First-principles data

Within DFT-PBEsol, LaNi₂P₂ in I4/mmm is found to have a density of 7.087 g/cc, an average nearest-neighbor distance of 2.438 Å, a lattice parameter a of 3.959 Å, a unit-cell edge length c of 9.514 Å and an average La-site bond length (16 nearest neighbors) of 3.079 Å. In the lab, LaNi2P2 (I4/mmm) shows a = 4.014, c = 9.647 Å (room-temperature powder XRD). Al₂Ta₃Ti₃ in R32 was studied in DFT-PBEsol, where its incompressibility equals 150 GPa. Within DFT-PBEsol, Nb2MoCN2 in P-6m2 is found to have an E_form of -0.77 eV atom⁻¹. Within DFT-PBEsol, body-centered cubic Rb (-0.8% equibiaxial strain in (001)) (remark: doubtful: the k-mesh, or the interpolation on it, may be too coarse) is found to have an atomic volume of 86.9 Å³/atom. Experimentally, unstrained Rb (Im-3m) has a volume of 88.56 Å³/atom (90 K, diffraction).